First-principles data

Within PBEsol, PtNiGeSi (100) (Pmn2_1, No. 31) (5.3 Å film) is found to have a mean distance to the nearest neighbour of 2.319 Å, a distance between the film's outermost nuclei of 3.598 Å and a shortest distance between two atoms of 2.231 Å.
TaMn (100) (Cmmm, No. 65) (11.1 Å film) was studied in PBE, where its surface energy equals 2.27 J/m².
A 2D sheet of ordered Sb2Se1.5Te1.5 (P-1, No. 2) (1 layer) was studied in PBE+D3(BJ), where its formation energy equals -0.10 eV per atom.
Within r²SCAN+D3(BJ), a 2D sheet of 3R-MoS2 (3 layers) (remark: doubtful) is found to have an ionization energy of 5.43 eV. Experiment gives MoS2 (2H monolayer, P63/mmc) an ionisation energy of 6.02 eV (monolayer, UPS).
Within PBE, the (11-20) surface of SrCaO2 (P-6m2) (5.1 Å film) is found to have an electron affinity of 1.51 eV.
InGaAlAs3 (11-20) (P3m1, No. 156) (4.1 Å film) was studied in PBE+D3(BJ) (remark: doubtful: it includes the strain energy of another functional's geometry), where its surface energy equals 0.65 J/m².
Within optB88-vdW, a 2D sheet of 3R-Nb2CS2 (2 layers) is found to have a density of states within about 0.2 eV of the Fermi level of 0.312 states/eV per atom.
A sheet of In3Ga5Se8 was studied in PBEsol (remark: doubtful), where its hole mass (harmonic mean over directions) equals 3.493 m_e.
Within rev-vdW-DF2, a sheet of PbGeO2 (Pc) (1 layer) is found to have a formation energy of -1.28 eV per atom.
Within PBEsol, the (100) surface of Ge3Si2C (Imm2) (3.6 Å film) is found to have a surface energy of 0.87 J/m².
A neutral S vacancy in KBiS2 (R-3m) (28-atom cell, from the pure elements) was studied in r2SCAN, where its formation energy equals 2.46 eV.
ordered CdSe0.5Te0.5 (11-20) (P3m1, No. 156) (8.8 Å film) was studied in LDA, where its electron affinity equals 4.28 eV.
Within r2SCAN, ordered Mg0.2Zn0.8S (R3m, No. 160) is found to have a lattice constant a of 3.846 Å, a lattice constant c of 47.24 Å, a density of 3.673 g/cm³, a mean distance to the nearest neighbour of 2.342 Å and a shortest distance between two atoms of 2.333 Å.
N_O (site 4 of 4) in ordered Cd0.25Zn0.75O (R3m, No. 160) (6.25% N) was studied in PBE (remark: doubtful), where its net spin moment of the cell equals 0.328 μB and its largest spin moment on one atom equals 0.103 μB.
Al3GaAs4 (Pm-3m) was studied in r2SCAN, where its volume equals 18.4 Å³ per atom.
A 2D sheet of Ga4Te2SeS was studied in r2SCAN, where its formation energy equals -0.55 eV per atom.
Rb3B2Ta3O12 (P-62m) was studied in PBEsol, where its density equals 6.278 g/cm³, its mean distance to the nearest neighbour equals 1.853 Å, its lattice constant a equals 8.869 Å, its lattice constant c equals 3.933 Å and its mean distance from Rb to its 17 nearest neighbours equals 3.100 Å.
Within SevenNet-l3i5 (machine-learned potential), ordered In0.8Ga0.2As (R3m, No. 160) (remark: without LO-TO splitting) is found to have a highest zone-center phonon of 219 cm⁻¹. In experiments on In0.8Ga0.2As (alloy, F-43m), the highest zone-centre phonon is 250 cm⁻¹ (far-infrared reflectivity).
V_I[0] in K3ClI2 (C2/m, No. 12) (under +2.4% of biaxial strain in the (11-20) plane (on the ordered crystal's own axes), 24-atom cell) was studied in r2SCAN, where its net spin moment of the cell equals 1 μB and its largest spin moment on one atom equals 0.018 μB.
Si5C3 (Pm) was studied in GFN1-xTB (tight binding), where its density of states within about 0.4 eV of the Fermi level equals 0.121 states/eV per atom.
Within rSCAN, BiBr3 (P-31m, No. 162) is found to have a calculated smallest direct gap of 2.920 eV.
SnPb2CGe2 (I-4m2, No. 119) was studied in MACE-MPA-0 (machine-learned potential), where its formation energy equals 0.59 eV per atom.
Within PBE, CuS (001) (Cmcm, No. 63) (21.1 Å film) is found to have a calculated band gap of 0.00 eV.
Within HSE06+D3(BJ), ordered Ga0.2Al0.8Sb (100) (Imm2, No. 44) (8.7 Å film) is found to have an ionization energy of 5.22 eV.
Within r²SCAN+rVV10, a 2D sheet of orthorhombic CrI2 (2 layers) is found to have a calculated band gap of 0.39 eV.
B_Si in 3C-SiC (1 in 27) was studied in SevenNet-l3i5 (machine-learned potential), where its substitution energy equals 1.46 eV.
Au_Cd in CdCr2S4 (I4_1/amd, No. 141) (1 in 4) was studied in optB88-vdW, where its net spin moment of the cell equals 23 μB and its largest spin moment on one atom equals 3.022 μB.
FeTi2S4 (001) (C2/m, No. 12) (5.1 Å film) was studied in PBEsol, where its work function equals 5.14 eV.
Within PBE, Fe_Zn (site 1 of 3) in ordered Mg0.25Zn0.75O (P3m1, No. 156) (1 in 12) is found to have a lattice constant a of 3.295 Å, a lattice constant c of 10.54 Å, a mean distance from the doped site to its 4 nearest neighbours of 1.981 Å and a change in volume per atom of 0.347 %.
W_Mo[0] (site 2 of 2) in WMoS3Te (P3m1, No. 156) (48-atom cell, from the pure elements) was studied in PET-OMat-S (machine-learned potential) (remark: doubtful: it includes the strain energy of another functional's geometry), where its formation energy equals 0.21 eV.
Within HSE06@PBE, the (100) surface of HfGeO4 (Cmmm) (13.1 Å film) is found to have an electron affinity of 6.26 eV.
TiVCN (R3m, No. 160) was studied in optB86b-vdW, where its density of states within about 0.4 eV of the Fermi level equals 0.450 states/eV per atom.